Calculated properties

chiolite-type V3K5F14 | r2SCAN+U | volume per atom 15.3 Å3/atom
VMn5O8 in #2 | r2SCAN+U | volume per atom 11.6 Å3/atom
scheelite-type rubidium pertechnetate in #88 | r2SCAN meta-GGA | volume per atom 18.7 Å3/atom [measured: volume = 18.70 Å³/atom (diffraction)]
YAgTe2 in P-421m | r2SCAN+rVV10 | volume per atom 29.4 Å3/atom
TaSc3N4 in #65 | DFT (PBEsol) | volume per atom 10.8 Å3/atom
Zr3Ge2 in P4/mbm | r2SCAN meta-GGA | volume per atom 19.5 Å3/atom
LaMnSbO6 in P312 | r2SCAN+U | volume per atom 13.2 Å3/atom
V3Sc2Si4 in #14 | r2SCAN meta-GGA | volume per atom 14.8 Å3/atom